Computed values

Task: estimate the r2SCAN+rVV10 result for a sheet of Bi2Sb2SeTe5 [C2/m] (1 layer).
Answer: calculated direct band gap 1.158 eV

Q: What does r2SCAN+rVV10 give for GeBi2Te4 [R3m]?
A: The atomic volume is 32.6 Å3/atom.
When GeBi2Te4 (R-3m) is measured, the volume is 29.61 Å³/atom (diffraction).

Task: estimate the DFT-LDA result for a neutral P vacancy in Rh2P [Fm-3m] (24-atom cell, Rh-rich) (remark: doubtful: it includes the strain energy of another functional's geometry).
Answer: E_f 3.87 eV

Task: estimate the DFT-LDA result for a (110)-oriented film of PdHg (slab thickness of about 11 Å).
Answer: unit cell dimension a 3.700 Å, length of lattice vector b 4.224 Å, average nearest-neighbor distance ⟨d_NN⟩ 2.771 Å and thickness excluding van der Waals radii 8.807 Å

Task: estimate the PBEsol+U result for Ni2HfTiO6 [R3].
Answer: net magnetization 0.40 μB per atom

Task: estimate the HSE06@PBE result for a neutral O vacancy defect (next to 1 Si and 2 Sn) in Sn2SiGeO8 [Immm] (calculated in a cell of 24 atoms).
Answer: calculated largest energy gap near the Fermi level 2.182 eV and calculated electronic gap between occupied and empty levels 2.182 eV

Task: estimate the DFT (PBEsol) result for the Ga2NP (11-20) surface [R3m] (t_film = 3.5 Å).
Answer: electron affinity 3.36 eV

Task: estimate the r2SCAN meta-GGA result for Mo substituting for Ti (site 2 of 2) in LiTi2O4 [Imm2] (1 in 10).
Answer: DOS near E_F (about ±0.4 eV) 0.158 states/eV per atom, spin polarization near the Fermi level -20.81 %, total spin magnetic moment of the cell 1.109 μ_B and largest local magnetic moment (spin contribution) 0.911 μ_B